* ordered In0.125Ga0.25Al0.625N (space group P3m1), neutral Al monovacancy (site 5 of 5), periodic cell with 64 atoms: PBEsol (remark: doubtful: the moment doesn't fit the electron count, so bands are partly filled on this k-mesh) total spin magnetic moment of the cell 2 μ_B, largest on-site spin moment 0.438 μ_B
* LiBa3SrB3N6 (space group R-3m): PBEsol atomic volume 16.1 Å^3/atom
* NpN (space group Fm-3m), neutral Np vacancy, 32-atom cell: r2SCAN density of states within about 0.4 eV of the Fermi energy 1.150 states/eV per atom, near-E_F spin polarization 62.58 %, largest on-site spin moment 3.329 μ_B
* Hf2WSi2 (space group P4/mbm), (100) face, 13.2 Å thin film: HSE06 theoretical E_g 0.00 eV
* SrScIn (space group P4/nmm), (100) face, 12.3 Å thin film: r2SCAN ⟨d_NN⟩ 3.063 Å, z_max − z_min of the slab's atomic positions 9.856 Å, shortest nearest-neighbor distance 2.855 Å
* Hg4SSe2Te (space group Pmm2), Zn substituting for Hg (next to 2 Se and 2 Te), 1 in 16: PBEsol theoretical electronic gap between occupied and empty levels 0.000 eV
* In2GaTeSe2 (space group Cm): HSE06+D3 atomic volume 30.8 Å^3/atom
* NbCl3Br (space group C2/m), neutral interstitial Br, periodic cell with 30 atoms: r²SCAN+D3(BJ) total spin magnetic moment of the cell 1 μ_B, largest on-site spin moment 0.387 μ_B
* Y4O (space group Pm-3m), neutral Y vacancy (14-fold site), 35-atom cell: r²SCAN+SOC density of states within about 0.4 eV of the Fermi energy 1.078 states/eV per atom
* Ba3AuAg3 (space group C2/m), (001) face, 15.9 Å thin film: rMS-RPBEl (remark: doubtful: it includes the strain energy of another functional's geometry) surface energy σ 0.39 J/m^2
* PtPdNi4 (space group F-43m): vdW-DF-cx density of states within about 0.4 eV of the Fermi energy 1.771 states/eV per atom, near-E_F spin polarization -49.84 %, largest on-site spin moment 0.621 μ_B
* Ba2CaSeO6 (space group Fm-3m), substitutional La on the Ca site, 1/4 substitution: r2SCAN lattice parameter along the a axis 8.295 Å, average distance from the dopant site to its 6 nearest neighbors 2.326 Å, ΔV_atom/V_atom 3.407 %
* triclinic CuWO4 (space group P-1), (110) face, 10.3 Å thin film: PBEsol (remark: not the ground state; doubtful: two programs disagree under PBEsol) theoretical E_g 0.12 eV [measured: bulk CuWO4 (triclinic, wolframite-related, P-1): band gap = 2.3 eV (300 K, optical absorption)]
* FeNi6Ge (space group P4/mmm), neutral Ni monovacancy (next to 2 Fe, 2 Ge and 8 Ni), 32-atom supercell, referenced to the pure elements: MACE-MPA-0 (machine-learned potential) energy of formation 1.43 eV
* ScInAl (space group P-6m2), neutral In on the Sc site, 36-atom supercell, referenced to the pure elements: r2SCAN energy of formation 2.13 eV
* YScMn2CSi2 (space group Cm), Ni substituting for Mn (site 1 of 2), 1 in 8: PBEsol ΔE_sub -0.22 eV
* ordered Ba2Si0.5Ge0.5 (space group R-3m), neutral Ba monovacancy (next to 3 Ge and 1 Si), 24-atom supercell, referenced to the pure elements: r²SCAN+D3(BJ)-ATM energy of formation 2.21 eV
* CsMo3S3 (space group P63/m), (10-10) face, 8.0 Å thin film: SCAN+rVV10 (remark: doubtful: it includes the strain energy of another functional's geometry) surface energy σ 0.27 J/m^2
* K2HgTe2 (space group C2/m), (010) face, 7.0 Å thin film: PBEsol ionization potential 4.86 eV
* Ca3Pd4Sn2 (space group C2/m), Si substituting for Sn, 1 in 8: r2SCAN lattice parameter along the a axis 10.39 Å, b 4.488 Å, c-axis length 8.744 Å, average distance from the dopant site to its 5 nearest neighbors 2.497 Å, ΔV_atom/V_atom -1.171 %
* InBi (space group Pmmn), (010) surface, 8.5 Å film: PBEsol ⟨d_NN⟩ 3.114 Å, z_max − z_min of the slab's atomic positions 5.907 Å, shortest nearest-neighbor distance 3.110 Å
* Y4RuCu2Zn (space group R-3m), (11-20) face, 12.2 Å thin film: r²SCAN+D3(BJ) density of states within about 0.2 eV of the Fermi energy 0.676 states/eV per atom
* AuCu3Al2 (space group I41/amd), (001) face, 17.2 Å thin film: BEEF-vdW (remark: doubtful: it includes the strain energy of another functional's geometry) surface energy σ 1.61 J/m^2
* BaZn2Bi2 (space group I4/mmm), neutral Bi vacancy, 25-atom cell: HSE12s density of states within about 0.4 eV of the Fermi energy 0.239 states/eV per atom